* cubic perovskite PbHfO<sub>3</sub>: CHGNet 0.3.0 (machine-learned potential) volume 14.3 Å^3/atom; vs measured: PbHfO3 (Pbam): volume = 14.12 Å³/atom (diffraction)